Computed values

Co4GeTi in P-6m2, No. 187 by DFT (PBE) → volume 11.8 Å³/atom
Ta2O5 in Cmmm, No. 65, -0.5% (100) biaxial strain by r2SCAN+rVV10 → volume 13.7 Å³/atom [measured: unstrained Ta2O5 (Pmmm): volume 12.73 Å³/atom (diffraction)]
YLuSi2O7 in C2, No. 5 by rSCAN → volume 12.8 Å³/atom
ZnGaAlSe4 in I-4 by SevenNet-0 (machine-learned potential) → volume 25.0 Å³/atom
MoCo9 in P-6m2, No. 187, +0.8% (0001) biaxial strain by EAM (force field) → volume 11.9 Å³/atom
Ba3Si4 in P42/mnm, No. 136, -0.75% (110) biaxial strain by DFT (PBEsol) → volume 29.5 Å³/atom
Pa3Sb4 in I-43d, No. 220 by r2SCAN meta-GGA → volume 27.3 Å³/atom
Ti3MoSi3Ge in Pm, No. 6, +2% (001) biaxial strain by DFT (PBEsol) → volume 14.9 Å³/atom